DFT results

At the HISS+SOC level, kesterite Cu2ZnSnSe4 (I-4) (at 3 GPa) shows a computed bandgap of 1.2 eV. In experiments on Cu2ZnSnSe4 (kesterite, I-4) at ambient pressure, the band gap is 1.0 eV (approximate value).
According to WC, TaTiSi (I4/mmm) has a computed bandgap of 0.0 eV.
At the r2SCAN+D3(BJ) level, Cs2MoO2S2 (C2/c) (-1.2% biaxial strain in the (001) plane) shows a computed bandgap of 2.5 eV.
At the DD-PBE0 level, Li2In2Se3Te (C2) shows a computed bandgap of 2.6 eV.
At the DFT-HSE06 level, MgSn₂ (R32) shows a computed bandgap of 0.0 eV.
At the DSH level, Al₂GaP₃ (C222) shows a computed bandgap of 2.4 eV.
According to DFT-HSE06, GaNiTa (F4̄3m) (+2% biaxial strain in the (001) plane, other dimensions held) has a computed bandgap of 0.4 eV.
At the r2SCAN+rVV10 level, tantalum ditelluride (TaTe₂) (R3m) shows a computed bandgap of 0.0 eV. Measurements on TaTe2 (C2/m) find a band gap of 0 eV (metallic, no gap).
According to DFT-PBEsol, CrFeMn₂Ti₂ (C2/m) (on the lattice of Zr2CrMn2Fe) (remark: doubtful) has a computed bandgap of 0.0 eV.
According to SG4, AlO₄Zn₃ (I4̄2m) has a computed bandgap of 0.0 eV.
At the TPSS level, AuCl₃K₄ (Pm3̄m) shows a computed bandgap of 4.0 eV.
At the HSE06@PBE level, CuAu-ordered AlGaN₂ (at 8 GPa) shows a computed bandgap of 4.5 eV.
According to LDA+SOC, Al₃Ti₂W (P3̄m1) has a computed bandgap of 0.0 eV.
At the DFT-HSE06 level, CsKLi₂Se₄Zr (P2) (-2% uniaxial strain along [100]) shows a computed bandgap of 3.4 eV.
According to DFT-PBEsol, HgMn3STe3 (Amm2) (remark: not the ground state) has a computed bandgap of 0.0 eV.
According to DFT (LDA), Mo₄RuV (P4/mmm) has a computed bandgap of 0.0 eV.